DFT results

According to PET-MAD-S 1.6 (machine-learned potential), SnGe7 (Pmm2) has a volume of 24.5 Å³ per atom.

According to PBE+D3(BJ), Al₅PAs₄ (#82) has a theoretical band gap of 1.46 eV.

According to revTPSS, Ti₆O (#162) has a density of states within about 0.2 eV of the Fermi level of 0.707 states/eV per atom.

At the PBEsol level, BaSrRu₂O₆ (#123) shows a theoretical band gap of 0.00 eV.

According to PBEsol, hafnium titanate (#7) (-0.5% biaxial strain in the (010) plane) has a lattice constant a of 4.816 Å, a lattice constant b of 5.295 Å, a lattice constant c of 4.952 Å, a density of 7.668 g/cm³, a mean distance to the nearest neighbour of 1.913 Å and a shortest distance from Ti to its first shell of neighbours of 1.830 Å. Measurements on unstrained HfTiO4 (Pbcn) find a density of 7.21 g/cm³.

According to r2SCAN, lithium tantalate (#38) has a volume of 12.2 Å³ per atom. Experiment gives LiTaO3 (R3c) a volume of 10.57 Å³/atom (293 K, diffraction).

At the PBE+D3(BJ) level, TlGaSSe (#156) shows a lattice constant a of 3.866 Å, a lattice constant c of 16.09 Å, a density of 6.141 g/cm³, a mean distance to the nearest neighbour of 2.544 Å, a shortest distance from S to its first shell of neighbours of 2.433 Å and a longest distance from S to its first shell of neighbours of 2.586 Å.

According to SevenNet-0 (machine-learned potential), CsRbSiBrI₅ (#44) (+2.4% biaxial strain in the (001) plane, other dimensions held) has an energy relative to the unstrained cell of 2.562 meV/atom and a mean in-plane stress, positive in tension of 0.364 GPa.

According to PET-OMat-S (machine-learned potential), Ta₃CN₂ (#38) (+1.5% uniaxial strain along [010]) has a volume of 11.8 Å³ per atom.

According to PBEsol, PdTe2 (Pa-3) (remark: doubtful: differences from other cells or methods may come from unequal k-meshes, smearings or other settings) has a bulk modulus of 91 GPa. Experiment gives PdTe2 (trigonal layered CdI2-type, P-3m1) a bulk modulus of 62.9 GPa (powder, 300 K, high-pressure XRD).

According to PBEsol, silicon carbide (#38) has a longest distance from C to its first shell of neighbours of 1.891 Å.

According to WC, L12 triiron aluminide (spins alternating (111) planes) has a density of states within about 0.4 eV of the Fermi level of 1.180 states/eV per atom and a largest spin moment on one atom of 1.603 μB. As measured, Fe3Al (ordered bcc, Fm-3m) has an ordered moment of 2.14 μB (for Fe, Fe site with eight Fe neighbours).